compound	symmetry	case	theory	remark	calculated band-gap energy [eV]	measured
MgTe	F4̄3m	-	GW (G0W0@LDA)	-	3.59	band gap 3.5 eV (quoted in the Experimental column of Table 1)
Li₂AgF₃	C2/m	-	r2SCAN meta-GGA	-	2.68	-
NbN	P6₃mc	-	HSE03	-	0.00	NbN (phase not stated): band gap 0 eV (a metal, no gap)
cubic LuH₂	-	-	r2SCAN meta-GGA	-	0.00	band gap 0 eV (cubic fluorite, metallic, no gap)
InB₂N₂Sb	Cm	-	SCAN	-	0.00	-
CuHgSBr	Pmma	(100) biaxial strain, ε = +2%	DFT-LDA	-	0.73	-
AlSb	-	(111)-plane biaxial strain: +4.5%, cell clamped out of plane	PBE0	-	1.79	unstrained AlSb (F-43m): band gap 1.63 eV (300 K, bulk)
Sr2ZnMoO6	Fm-3m	+0.75% biaxial strain in the (110) plane	DFT (PBEsol)	-	2.00	unstrained Sr2ZnMoO6 (I4/m): band gap 2.7 eV (powder, diffuse reflectance)
Li4PbN2	I41/amd	-	HSEsol	doubtful: the step to a band edge, which was taken from another method's bands, may not hold here	0.66	-
Ti3Si3N8	R-3m	-	DFT (PBE)	-	1.07	-
MnGaAlS₄	-	isolated sheet, in-plane uniaxial ε = +3%, ⊥ shortest lattice translation	DFT (PBEsol)	-	0.00	-
HfSi₂O₆	C222	-	PBE0	-	7.41	-
In₂Al₂S₃Se	Pm	-	HSE06@PBE	-	2.09	-
TaWC₂	C2/m	(001) biaxial strain, ε = -1.5%	DFT (PBEsol)	-	0.00	-
HfNbN₂	P3m1	at the lattice parameters of TaNbN₂	DFT (PBEsol)	-	0.00	-
ZrSiO₄	Cmmm	-	DFT (PBE)	-	1.49	ZrSiO4 (I41/amd): band gap 7.1 eV (estimate from synchrotron-excited luminescence spectra)
SnSSe	-	isolated sheet	HSEsol	-	1.53	-
paraelectric LiNbO₃	-	uniaxially strained by +1% along [11̄00]	DFT (PBEsol)	-	2.52	unstrained LiNbO3 (trigonal, R3c): band gap 4.0 eV
Ga₂AlN₃	I4̄m2	-	GW (G0W0@PBE)	-	3.57	Ga2AlN3 (alloy, P63mc): band gap 4.09 eV (film, photoluminescence peak)
GaScBN₃	P3m1	at the lattice parameters of GaAlBN₃	DFT (PBEsol)	-	2.55	-
CdSnSb₂	P3m1	under 3 GPa	DFT (PBE)	-	0.00	-
K₆NI₃	Fm3̄m	at the lattice parameters of Tl₆NI₃	HSE06 hybrid DFT	-	0.65	-
ordered Sn₀.₄Ge₀.₂Si₀.₄	Imm2	uniaxially strained by +1.2% along [100]	DFT-LDA	-	0.00	-
cubic LaAlO₃	Pm3̄m	(111) biaxial strain, ε = +3%	HSE06 hybrid DFT	-	4.62	unstrained LaAlO3 (amorphous): band gap 5.6 eV